Calculated properties

* NaBC (P63/mmc): hybrid DFT (HSE06) calculated smallest direct band-gap energy E$_{g}$,dir 1.83 eV, mass per unit volume 2.69 g/cm^3, E$_{compound}$ − E$_{competing}$ phases 69 meV/atom
* ZnBaAsF (P4/nmm): hybrid DFT (HSE06) calculated smallest direct band-gap energy E$_{g}$,dir 1.02 eV, mass per unit volume 5.69 g/cm^3, E$_{compound}$ − E$_{competing}$ phases -19 meV/atom
* Sc3MoO6 (R-3): hybrid DFT (HSE06) calculated smallest direct band-gap energy E$_{g}$,dir 3.05 eV, calculated band gap with SOC 3.00 eV, mass per unit volume 4.55 g/cm^3, E$_{compound}$ − E$_{competing}$ phases 38 meV/atom
* NiFe$_{2}$Ti$_{3}$P$_{6}$O$_{24}$ (R3): r²SCAN+U calculated smallest direct band-gap energy E$_{g}$,dir 1.81 eV
* LaHTe (P-6m2): hybrid DFT (HSE06) calculated smallest direct band-gap energy E$_{g}$,dir 2.89 eV
* RhPBr2 (P3m1): HSE06+D3 calculated smallest direct band-gap energy E$_{g}$,dir 2.80 eV, mass per unit volume 5.77 g/cm^3, E$_{compound}$ − E$_{competing}$ phases 6 meV/atom
* Mo$_{5}$Cu$_{4}$O$_{17}$ (P-1): hybrid DFT (HSE06) calculated smallest direct band-gap energy E$_{g}$,dir 1.99 eV, mass per unit volume 5.16 g/cm^3, E$_{compound}$ − E$_{competing}$ phases 35 meV/atom
* ZrPbO$_{4}$ (P2/c): hybrid DFT (HSE06) calculated smallest direct band-gap energy E$_{g}$,dir 3.52 eV
* lanthanum lutetium oxide (Pnma): hybrid DFT (HSE06) calculated smallest direct band-gap energy E$_{g}$,dir 6.33 eV [measured: optical gap 5.6 eV (at an unstated temperature, on a single crystal)]
* SnSc$_{2}$Te$_{4}$ (C2/m): r²SCANh calculated smallest direct band-gap energy E$_{g}$,dir 1.10 eV, mass per unit volume 5.27 g/cm^3, E$_{compound}$ − E$_{competing}$ phases 35 meV/atom
* Cs3YF6 (I4/mmm): hybrid DFT (HSE06) calculated smallest direct band-gap energy E$_{g}$,dir 7.32 eV
* SrMg2UN4 (I-42m): hybrid DFT (HSE06) calculated smallest direct band-gap energy E$_{g}$,dir 1.66 eV
* ZnCu$_{2}$SiTe$_{2}$S$_{2}$ (Fmm2): hybrid DFT (HSE06) calculated smallest direct band-gap energy E$_{g}$,dir 0.96 eV
* Ti$_{2}$RaO$_{5}$ (C2): hybrid DFT (HSE06) calculated smallest direct band-gap energy E$_{g}$,dir 4.18 eV, calculated band gap with SOC 3.75 eV
* Nb$_{4}$Cu$_{2}$O$_{11}$ (Cc): DFT (r2SCAN) calculated smallest direct band-gap energy E$_{g}$,dir 1.43 eV
* Bi$_{10}$Ca$_{2}$O$_{17}$ (P1): hybrid DFT (HSE06) calculated smallest direct band-gap energy E$_{g}$,dir 3.51 eV
* Na4P2S6 (C2/m): hybrid DFT (HSE06) calculated smallest direct band-gap energy E$_{g}$,dir 4.23 eV, mass per unit volume 2.07 g/cm^3, E$_{compound}$ − E$_{competing}$ phases -48 meV/atom
* Ti$_{3}$Cd$_{2}$O$_{8}$ (P6$_{3}$mc): r²SCANh calculated smallest direct band-gap energy E$_{g}$,dir 3.73 eV, calculated band gap with SOC 3.60 eV, mass per unit volume 5.16 g/cm^3, E$_{compound}$ − E$_{competing}$ phases 61 meV/atom
* TlSr2BiO6 (C2/m): hybrid DFT (HSE06) calculated smallest direct band-gap energy E$_{g}$,dir 1.03 eV
* In$_{2}$Sr$_{2}$S$_{5}$ (P-3m1): rev-vdW-DF2 calculated smallest direct band-gap energy E$_{g}$,dir 0.33 eV
* Yb$_{2}$Ba$_{3}$O$_{5}$Te (P4/mmm): DFT (r2SCAN) calculated smallest direct band-gap energy E$_{g}$,dir 0.53 eV
* Ga$_{2}$Cu$_{2}$Te$_{3}$Se (C2): hybrid DFT (HSE06) calculated smallest direct band-gap energy E$_{g}$,dir 1.34 eV
* chalcopyrite BeSnAs2 (I-42d): r²SCANh calculated smallest direct band-gap energy E$_{g}$,dir 1.66 eV, calculated band gap with SOC 1.33 eV, mass per unit volume 5.21 g/cm^3, E$_{compound}$ − E$_{competing}$ phases -75 meV/atom
* Li2ZrWO6 (R3): hybrid DFT (HSE06) calculated smallest direct band-gap energy E$_{g}$,dir 4.79 eV, calculated band gap with SOC 4.59 eV
* anti-K2NiF4-type K$_{4}$OBr$_{2}$: hybrid DFT (HSE06) calculated smallest direct band-gap energy E$_{g}$,dir 2.19 eV
* InMg$_{2}$CuS$_{4}$ (Pmn2$_{1}$): HSEsol calculated smallest direct band-gap energy E$_{g}$,dir 2.48 eV, calculated band gap with SOC 2.47 eV, mass per unit volume 3.42 g/cm^3, E$_{compound}$ − E$_{competing}$ phases 38 meV/atom
* BeZn$_{3}$Se$_{4}$ (P-43m): r²SCAN+rVV10 calculated smallest direct band-gap energy E$_{g}$,dir 2.49 eV
* SrBa$_{5}$O$_{6}$ (C2/m): hybrid DFT (HSE06) calculated smallest direct band-gap energy E$_{g}$,dir 3.46 eV, mass per unit volume 5.88 g/cm^3, E$_{compound}$ − E$_{competing}$ phases 12 meV/atom
* Bi3AsTe6 (R3m): hybrid DFT (HSE06) calculated smallest direct band-gap energy E$_{g}$,dir 0.85 eV, calculated band gap with SOC 0.14 eV, mass per unit volume 7.10 g/cm^3, E$_{compound}$ − E$_{competing}$ phases 30 meV/atom
* Ba$_{3}$GeO$_{4}$ (Pmn2$_{1}$): hybrid DFT (HSE06) calculated smallest direct band-gap energy E$_{g}$,dir 3.59 eV
* potassium tetracyanothallate(III) (I4$_{1}$/a): hybrid DFT (HSE06) calculated smallest direct band-gap energy E$_{g}$,dir 7.24 eV
* bromine(III) fluoride (Cmc2$_{1}$): HSE06+D3 calculated smallest direct band-gap energy E$_{g}$,dir 4.63 eV, calculated band gap with SOC 4.27 eV, mass per unit volume 3.38 g/cm^3, E$_{compound}$ − E$_{competing}$ phases -35 meV/atom